Simulation summary

- Fe2Bi4O9 [P1, No. 1]: r²SCAN+rVV10 volume 15.6 Å³ per atom
- PtGe3 [P21/m, No. 11], non-spin-polarized: DFT (r2SCAN) volume 18.7 Å³ per atom
- Sn2CuO3 [P21/m, No. 11]: r²SCAN+rVV10 volume 14.1 Å³ per atom
- K2CaZr(C2O4)4·8H2O [I-4]: DFT (r2SCAN) volume 10.9 Å³ per atom
- GaAuSiF6 [P21/c, No. 14]: DFT (r2SCAN) volume 16.1 Å³ per atom
- AuCuSe2 [P42/mmc, No. 131], non-spin-polarized: r²SCAN+rVV10 volume 22.0 Å³ per atom
- CaTiVCoCu [P4/nmm]: DFT (r2SCAN) volume 17.1 Å³ per atom
- VCd4Na3S8 [P-4, No. 81]: DFT (r2SCAN) volume 25.7 Å³ per atom
- SbBrCl3 [P1, No. 1]: optB86b-vdW volume 30.8 Å³ per atom
- Al2Co2S5 [Pm, No. 6]: r²SCAN+rVV10 volume 18.8 Å³ per atom
- Ag2Cu2O5Se [P-1, No. 2]: r²SCAN+rVV10 volume 13.2 Å³ per atom
- TiWS4 [Cm]: r²SCAN+rVV10 volume 18.7 Å³ per atom
- SnHfBaTe5 [Pc, No. 7]: DFT (r2SCAN) volume 37.0 Å³ per atom
- Sn2PO4F [P21/c, No. 14]: r²SCAN+rVV10 volume 16.6 Å³ per atom
- Sc2O3 [Fddd], no spin: DFT (r2SCAN) volume 12.7 Å³ per atom [expt.: Sc2O3 (Ia-3): volume 11.89 Å³/atom (296 K, diffraction)]
- SnTi6Pb5O18 [Pmm2, No. 25]: r²SCAN+rVV10 volume 12.8 Å³ per atom
- BaNiTe3 [Pnma]: DFT (r2SCAN) volume 30.1 Å³ per atom
- NbCO4 [P21/c, No. 14]: r²SCAN+rVV10 volume 13.1 Å³ per atom
- HfY2Si [I4/mmm, No. 139]: DFT (r2SCAN) volume 25.5 Å³ per atom
- MgAgLaSe3 [R3m, No. 160]: r²SCAN+rVV10 volume 27.6 Å³ per atom
- OsFe2MnTaGe [Cmc21, No. 36]: r²SCAN+rVV10 volume 13.9 Å³ per atom
- GaCu2Ba3 [C2/m, No. 12]: DFT (r2SCAN) volume 37.8 Å³ per atom
- La5Sb4P [R-3m, No. 166]: r²SCAN+rVV10 volume 33.3 Å³ per atom
- BaV2O6H [Pm, No. 6]: r²SCAN+U volume 13.5 Å³ per atom
- Cu3BiCs2F11 [Cm, No. 8]: r²SCAN+U volume 17.2 Å³ per atom
- PdTe (palladium monotelluride) [P21/c, No. 14]: r²SCAN+rVV10 volume 21.8 Å³ per atom [expt.: PdTe (P63/mmc): volume 21.17 Å³/atom (diffraction)]
- NiAs-type cobalt monoantimonide: DFT (r2SCAN) volume 16.7 Å³ per atom [expt.: volume 16.79 Å³/atom (diffraction)]
- SrAg2O2 [I41/amd]: r²SCANh volume 16.6 Å³ per atom
- HfZr4C4 [C2/c]: DFT (r2SCAN) volume 14.5 Å³ per atom
- WZrTe4 [C2/m, No. 12]: r²SCAN+rVV10 volume 28.9 Å³ per atom
- ZnCo7 [Fm-3m, No. 225]: DFT (r2SCAN) volume 11.2 Å³ per atom
- ZnSrS2 [Cmc21, No. 36]: DFT (r2SCAN) volume 23.7 Å³ per atom